Simulation summary

We ran r2SCAN on BeIrSr [Imma] and found that its mean atomic volume is 17.7 Å³/atom.
We ran HSE06 on LiCuAl2Se4 [I-4] and found that its mean atomic volume is 22.4 Å³/atom.
We ran r2SCAN+U on Na₂Mn₃As₃O₁₂ [C2/c] and found that its mean atomic volume is 12.2 Å³/atom.
When SnHfCa₂O₆ [P2₁/m] is calculated with PBE, the mean atomic volume is 12.9 Å³/atom.
We ran r2SCAN on Sn₄BeCs₂ [F4̄3m] and found that its mean atomic volume is 34.9 Å³/atom.
We ran r2SCAN+rVV10 on inverse trirutile Cr2WO6 [P42/mnm] and found that its mean atomic volume is 10.3 Å³/atom. Experimentally, it has a volume of 10.28 Å³/atom (diffraction).
We ran r2SCAN on Fe₈N₇ [R3m] and found that its mean atomic volume is 10.8 Å³/atom.
When CaCd2Ge2 [I4/mmm] is calculated with r2SCAN, the mean atomic volume is 22.9 Å³/atom.
We ran r2SCAN on Co₂Na₅S₅ [I4mm] and found that its mean atomic volume is 20.7 Å³/atom. Experiment gives it a volume of 21.71 Å³/atom (diffraction).
We ran PBE on Ir2CdB2 [Fddd] and found that its mean atomic volume is 14.2 Å³/atom.
When BaRhO3 [Pm-3m] is calculated with PBEsol, the mean atomic volume is 12.7 Å³/atom. Experiment gives BaRhO3 (P63/mmc) a volume of 13.78 Å³/atom (diffraction).
When AgBa₅Sb₃ [P6₃/mcm] is calculated with r2SCAN, the mean atomic volume is 39.7 Å³/atom.
When Zr3Al4C6 [R-3m] is calculated with PBE, the mean atomic volume is 12.3 Å³/atom. In experiments on Zr3Al4C6 (R3m), the volume is 11.97 Å³/atom (diffraction).
We ran r2SCAN on PdMnCs₂F₆ [Fm3̄m] and found that its mean atomic volume is 16.3 Å³/atom.
We ran PBE on YPd6In [P4/mmm] and found that its mean atomic volume is 17.1 Å³/atom.
We ran r2SCAN on Rb4Cu2Mg5S8 [P-42m] and found that its mean atomic volume is 24.2 Å³/atom.
We ran r2SCAN+rVV10 on NaCsCl₂ [R3̄m] and found that its mean atomic volume is 30.1 Å³/atom.
We ran r2SCAN+rVV10 on Al₂LaGe₂ [P3̄m1] and found that its mean atomic volume is 22.3 Å³/atom. As measured, it has a volume of 22.43 Å³/atom (diffraction).
When pyrochlore lutetium stannate is calculated with r2SCANh, the mean atomic volume is 12.3 Å³/atom.
When RhWB [Pnma] is calculated with PBE, the mean atomic volume is 11.8 Å³/atom.
When Zr₂LuTlS₆ [P6₃/mcm] is calculated with r2SCAN+rVV10, the mean atomic volume is 27.6 Å³/atom.
When L12 Pt₃Fe is calculated with PBE, the mean atomic volume is 14.9 Å³/atom. In experiments on it, the volume is 14.42 Å³/atom (diffraction).
When MnRbF₄ [P2₁/c] is calculated with PBE, the mean atomic volume is 16.5 Å³/atom.
When Mn₃CuGe₄O₁₂ [Immm] is calculated with r2SCAN, the mean atomic volume is 9.6 Å³/atom.
We ran r2SCAN on VTi₄N₅ [I4/mmm] and found that its mean atomic volume is 9.4 Å³/atom.
When SnCaS₂ [P4/nmm] is calculated with r2SCAN+rVV10, the mean atomic volume is 23.7 Å³/atom.
When CaSnBr4 [P21/m] is calculated with r2SCAN+rVV10, the mean atomic volume is 29.0 Å³/atom.
We ran r2SCAN on Ni₂₀V₃B₆ [Fm3̄m] and found that its mean atomic volume is 9.6 Å³/atom.
When ZnNb₅Si₂ [I4/mcm] is calculated with r2SCAN, the mean atomic volume is 16.3 Å³/atom.
We ran r2SCAN+rVV10 on BiCsP₂S₆ [Pc] and found that its mean atomic volume is 26.8 Å³/atom.
We ran r2SCAN on NBBF [C2] and found that its mean atomic volume is 10.1 Å³/atom.
When RbTlTe2 [I4/mcm] is calculated with r2SCAN, the mean atomic volume is 38.0 Å³/atom.